Simulation summary

According to HSE06, ordered W0.5Mo0.5S2 (#51) has a calculated lowest direct bandgap of 1.994 eV. In experiments on W0.5Mo0.5S2 (alloy, P63/mmc), the smallest direct gap is 1.92 eV (80 K, reflectance).

At the HSE06@PBE level, a sheet of SnGeSe2 (P21/m) (4 layers) shows a calculated lowest direct bandgap of 1.260 eV.

At the HSE06@PBE level, a (11-20)-oriented AlAs2Ga2P surface (#156) (5.9 Å thick layer) shows a calculated lowest direct bandgap of 1.168 eV.

According to PBE+D3(BJ), Bi2SeTe2 (#160) has a calculated lowest direct bandgap of 0.344 eV. Measurements on Bi2SeTe2 (R-3m) find a band gap of 0.3 eV (n-type).